Computed values

DFT (PBEsol) predicts that TiSiO4 [P2, No. 3] has a calculated largest energy gap near the Fermi level of 3.994 eV and a calculated HOMO-LUMO gap of 3.994 eV.
hybrid DFT (HSE06) predicts that the neutral Va_N defect in β-ZrNI (24 atoms/cell) has a calculated largest energy gap near the Fermi level of 1.150 eV and a calculated HOMO-LUMO gap of 0.000 eV.
hybrid DFT (HSE06) predicts that the N_O defect in ordered Mg0.5Zn0.5O [R-3m, No. 166] (substituted fraction x = 1/14) has a calculated largest energy gap near the Fermi level of 2.182 eV, a calculated HOMO-LUMO gap of 1.386 eV, a total spin magnetic moment of the cell of 1 μB and a maximum site-projected spin moment of 0.472 μB. Experiment gives Mg0.5Zn0.5O (alloy) a band gap of 4.5 eV (film).
hybrid DFT (HSE06) gives ordered Hf0.5Zr0.5O2 [Cmmm, No. 65] a calculated largest energy gap near the Fermi level of 5.269 eV and a calculated HOMO-LUMO gap of 5.269 eV.
DFT (r2SCAN) gives ordered In0.5GaAl0.5O3 [R3, No. 146] a calculated largest energy gap near the Fermi level of 3.365 eV and a calculated HOMO-LUMO gap of 3.365 eV.
DFT (r2SCAN) predicts that the neutral Va_Ga defect (site 6 of 6) in ordered GaP0.5As0.5 [Pm, No. 6] (24 atoms/cell) has a calculated largest energy gap near the Fermi level of 1.311 eV and a calculated HOMO-LUMO gap of 0.000 eV. Experiment gives undoped GaP0.5As0.5 (alloy, F-43m) a band gap of 2.05 eV.
HSE03 predicts that a sheet of GeS has a calculated largest energy gap near the Fermi level of 2.220 eV and a calculated HOMO-LUMO gap of 2.220 eV.
HSE06@PBE gives ordered LiTa0.5Nb0.5O3 [Amm2, No. 38] a calculated largest energy gap near the Fermi level of 5.353 eV and a calculated HOMO-LUMO gap of 5.353 eV.
DFT (PBEsol) gives the Si_Al defect in AlPO4 [I-4, No. 82] (substituted fraction x = 1/5) a calculated largest energy gap near the Fermi level of 5.502 eV and a calculated HOMO-LUMO gap of 0.000 eV. In experiments on undoped AlPO4 (phase not stated), the optical gap is 8.1 eV.
DFT (PBEsol) gives the neutral Va_P defect (site 1 of 3) in ordered InP0.6As0.4 [Cm, No. 8] (30 atoms/cell) a calculated largest energy gap near the Fermi level of 0.398 eV and a calculated HOMO-LUMO gap of 0.000 eV. In the lab, InP0.6As0.4 (alloy, F-43m) shows a band gap of 0.93 eV (film, 4 K, photoluminescence).
PBE+D3(BJ) predicts that the neutral H_i defect in BiF5 [I4/m, No. 87] (24 atoms/cell) has a calculated largest energy gap near the Fermi level of 3.631 eV and a calculated HOMO-LUMO gap of 0.000 eV.
hybrid DFT (HSE06) predicts that the In_Ti defect (site 1 of 2) in ordered Hf0.25Ti0.75O2 [C222, No. 21] (substituted fraction x = 1/9) has a calculated largest energy gap near the Fermi level of 2.323 eV, a calculated HOMO-LUMO gap of 1.525 eV, a total spin magnetic moment of the cell of 1 μB and a maximum site-projected spin moment of 0.659 μB.
DFT (r2SCAN) predicts that the P_O defect (site 1 of 2) in NaO [P31m, No. 157] (substituted fraction x = 1/18) has a calculated largest energy gap near the Fermi level of 1.020 eV and a calculated HOMO-LUMO gap of 0.000 eV.
r²SCANh predicts that a neutral O interstitial in LaScTa2O8 [Cm] (24-atom cell) has a calculated largest energy gap near the Fermi level of 4.523 eV and a calculated HOMO-LUMO gap of 4.523 eV.
RPBE gives the Sb_Sn defect in half-Heusler HfNiSn [F-43m, No. 216] (substituted fraction x = 1/8) a calculated largest energy gap near the Fermi level of 0.484 eV and a calculated HOMO-LUMO gap of 0.000 eV. Experimentally, HfNiSn (F-43m) has a band gap of 0.49 eV (roughly, above 200 K, from the activation of conduction, on a single crystal).
PBE0 predicts that the neutral Va_S defect (site 1 of 4) in ordered CdS0.8Se0.2 [R3m, No. 160] (30 atoms/cell) has a calculated largest energy gap near the Fermi level of 2.495 eV and a calculated HOMO-LUMO gap of 2.495 eV.